K3TaO8 in I-42m, -1.5% biaxial strain in the (001) plane / LDA / mean electron effective mass: 1.49 electron masses
ScInAlN<sub>3</sub> in Cm, -3.6% (001) biaxial strain / PBEsol / energy relative to the unstrained cell: 31.29 meV/atom / mean in-plane stress, positive in tension: -7.211 GPa
InAl<sub>2</sub>N<sub>3</sub> in P3m1, fixed GaAl<sub>2</sub>N<sub>3</sub> cell / PBEsol / shear modulus (Hill average): 73.22 GPa / Young's modulus (Hill average): 201.4 GPa / elastic constant C11: 392.9 GPa / elastic constant C12: 204.3 GPa / elastic constant C13: 184.4 GPa
NaBeSb in P6<sub>3</sub>/mmc, -2.4% (0001) biaxial strain, out-of-plane dimension fixed / HSE06@PBE / computed smallest direct gap: 2.132 eV
defect chalcopyrite mercury indium selenide, -1.5% (001) biaxial strain / PET-MAD-S 1.6 (machine-learned potential) (remark: without LO-TO splitting) / highest zone-center phonon frequency: 217 cm⁻¹
AuInSSe in P3m1 / PBE+D3(BJ) / formation energy: -0.2 eV per atom
ordered TaMoS<sub>0.5</sub>Se<sub>3.5</sub> in P3m1 / rev-vdW-DF2 / computed band gap: 0.0 eV
ordered Ge<sub>0.5</sub>Si<sub>0.5</sub>O<sub>2</sub> in I4<sub>1</sub>md / r2SCAN0 / computed smallest direct gap: 6.377 eV
C in Fd-3m / LDA / longitudinal speed of sound in a polycrystal: 18.18 km/s / transverse speed of sound in a polycrystal: 12.27 km/s / elastic Debye temperature: 2260 K [observed: longitudinal speed of sound 17.5 km/s (diamond), transverse speed of sound 12.35 km/s (295 K, Voigt-Reuss-Hill average of measured elastic constants), Debye temperature 2200 K (diamond, approximate)]
CaAu<sub>5</sub> in F-43m / PBE / formation energy: -0.4 eV per atom
ordered In<sub>0.5</sub>Al<sub>0.5</sub>N in P3m1 / HSE06 / computed band gap: 1.2 eV [observed: In0.5Al0.5N (alloy, wurtzite, P63mc): optical gap 2.56 eV (film, sputtered on sapphire, degenerate n-type 10^20-10^21 cm-3, Burstein-Moss shifted)]
SrScGaO<sub>4</sub> in I4mm / MACE-MPA-0 (machine-learned potential) / lowest optical phonon at the zone centre (negative if imaginary): -220.3 cm⁻¹
ordered InAs<sub>0.5</sub>Sb<sub>0.5</sub> in P-4m2, fixed In<sub>2</sub>PSb cell / PBEsol / bulk modulus: 62 GPa
ZrGeSi<sub>2</sub>O<sub>8</sub> in C2 / SevenNet-l3i5+D3(BJ) (machine-learned potential) / shear modulus (Hill average): 17.04 GPa / Young's modulus (Hill average): 32.38 GPa / Poisson's ratio (Hill average): -0.050 / longitudinal speed of sound in a polycrystal: 3.284 km/s / transverse speed of sound in a polycrystal: 2.377 km/s / elastic Debye temperature: 303.6 K
HfPb in Pm-3m / PBE / density of states within about 0.2 eV of the Fermi level: 1.304 states/eV per atom
4H-SiC in P63mc, +2% biaxial strain in the (0001) plane / GLLB-SC / hole mass (harmonic mean over directions): 0.525 m_e [observed: unstrained SiC (4H, P63mc): hole mass 1 m_e (density-of-states)]